- B2 TiRu: PET-OMAD-S (machine-learned potential) volume per atom 14.1 Å3/atom; vs expt.: volume = 14.42 Å³/atom (diffraction)
- rhombohedral zinc aluminum selenide (R-3m), +3% biaxial strain parallel to (0001): HSE06+D3 volume per atom 24.6 Å3/atom; vs expt.: unstrained ZnAl2Se4 (I-4): volume = 23.58 Å³/atom (diffraction)